{"formula": "hexagonal VMoSe4", "sg": "P-6m2, hexagonal", "case": "constrained to the MoVS4 lattice", "xc": "rev-vdW-DF2", "net magnetic moment μ [μB per atom]": 0.1}
{"formula": "tetragonal ordered GaP0.5As0.5", "sg": "P-4m2, tetragonal", "case": "constrained to the Al2PAs lattice", "xc": "revTPSS", "conduction-band effective mass [m0]": 0.07}
{"formula": "rhombohedral Ga2ZnRuSc4", "sg": "R-3m, rhombohedral", "case": "uniaxial strain ∥ [0001]: -2.25%", "xc": "PET-OMAD-S (machine-learned potential)", "energy relative to the unstrained structure [meV per atom]": 5.277, "uniaxial stress (tension positive) [GPa]": -4.400}
{"formula": "trigonal Te", "sg": "P3121", "xc": "PET-MAD-S 1.6+D3(BJ) (machine-learned potential)", "volume [A^3/atom]": 35, "expt.": "volume = 34.00 Å³/atom (diffraction)"}
{"formula": "RuCoAl2", "sg": "Fm-3m", "xc": "PBEsol", "volume [A^3/atom]": 12}
{"formula": "orthorhombic AuCoVY", "sg": "Amm2, orthorhombic", "case": "under an applied pressure of 5 GPa", "xc": "PBE", "volume [A^3/atom]": 18}
{"formula": "hexagonal TaAlO4", "sg": "P-6m2, hexagonal", "xc": "PBE+D3(BJ)", "volume [A^3/atom]": 11, "expt.": "TaAlO4 (C2/m): volume = 11.73 Å³/atom (diffraction)"}
{"formula": "wurtzite BP", "case": "(0001) biaxial strain, ε = -2%", "xc": "PBE", "remark": "without LO-TO splitting", "ω_max(Γ) [cm^-1]": 835, "expt.": "unstrained BP (zinc blende, F-43m): highest zone-centre phonon = 794 cm⁻¹ (300 K, Raman scattering)"}
{"formula": "KTaO3", "sg": "Pm-3m", "case": "+1.6% biaxial strain in the (111) plane", "xc": "r2SCAN", "remark": "doubtful: the result may have an error that comes from the set-up or the analysis", "conduction-band effective mass [m0]": 0.43, "expt.": "unstrained KTaO3 (perovskite, Pm-3m): electron mass = 0.8 m_e (density-of-states, Seebeck coefficient)"}
{"formula": "monoclinic CdLi2SiO4", "sg": "C2/m, monoclinic", "case": "ε_biax = +2.4% in the (001) plane, all other strains zero", "xc": "PBEsol", "hole conductivity effective mass (directional harmonic mean) [m0]": 1.311, "energy relative to the unstrained structure [meV per atom]": 7.721, "mean biaxial stress (tension positive) [GPa]": 5.437}
{"formula": "SrAu2As2", "sg": "P4/nmm", "xc": "PBEsol", "volume [A^3/atom]": 22}
{"formula": "Bi2SnTe4", "case": "freestanding sheet, constrained to the GeBi2Te4 lattice", "xc": "PBEsol", "E_vac − E_VBM [eV]": 4.8}
{"formula": "V2S3O10", "sg": "C2/c", "xc": "PBE+U", "volume [A^3/atom]": 13}
{"formula": "monoclinic AuAsP2O7", "sg": "C2, monoclinic", "xc": "PBE", "remark": "doubtful: it includes the strain energy of another functional's geometry", "ΔHf [eV atom⁻¹]": -1.4}
{"formula": "51R-SiC", "sg": "R3m, rhombohedral", "xc": "r2SCAN+rVV10", "conduction-band effective mass [m0]": 0.47, "expt.": "SiC (alpha, wurtzite, P63mc): electron mass = 0.6 m_e (300 K)"}
{"formula": "monoclinic ordered ScGa0.5Al0.5O3", "sg": "Cm, monoclinic", "xc": "PBE", "ΔHf [eV atom⁻¹]": -2.9}
{"formula": "tetragonal CrBiO3", "sg": "P4mm, tetragonal", "xc": "PBE", "remark": "not the ground state", "net magnetic moment μ [μB per atom]": 0.6, "expt.": "CrBiO3 (C2/c): saturation moment per atom = 0.01 μB (in a saturating field, approximate weak net moment of antiferromagnet, below 120 K)"}
{"formula": "cubic SnAs", "sg": "Fm-3m, cubic", "case": "constrained to the SnSb lattice", "xc": "r2SCAN", "density of states within about 0.2 eV of the Fermi energy [states/eV per atom]": 0.412, "average electron speed at the Fermi level [10⁵ m/s]": 12.36, "G_VRH [GPa]": 23.94, "Hill Young's modulus EH [GPa]": 54.02, "elastic stiffness c11 [GPa]": 52.67, "elastic stiffness c12 [GPa]": 9.98}
{"formula": "orthorhombic HgSnSeTe", "sg": "Pmm2, orthorhombic", "xc": "LDA (VWN)", "density of states within about 0.2 eV of the Fermi energy [states/eV per atom]": 0.214, "average electron speed at the Fermi level [10⁵ m/s]": 6.620}
{"formula": "rhombohedral NaLiPNbS6", "sg": "R3, rhombohedral", "xc": "PBEsol", "remark": "doubtful: it includes the strain energy of another functional's geometry", "ΔHf [eV atom⁻¹]": -0.6}
{"formula": "monoclinic PtCrS4", "sg": "P2/m, monoclinic", "case": "+1.5% strain along the [001] axis, no transverse cell relaxation", "xc": "rev-vdW-DF2", "calculated E_gap [eV]": 0.0}
{"formula": "MgPtMnO4", "sg": "Imma", "case": "spins ferromagnetic", "xc": "r2SCAN", "remark": "doubtful: it includes the strain energy of another functional's geometry", "ΔHf [eV atom⁻¹]": -1.7}
{"formula": "ReMoSe4", "case": "freestanding sheet", "xc": "PBE", "density of states within about 0.2 eV of the Fermi energy [states/eV per atom]": 0.424}
{"formula": "AlB2-type CrB2", "sg": "P6/mmm", "case": "at 4 GPa", "xc": "AM05", "net magnetic moment μ [μB per atom]": 0.1}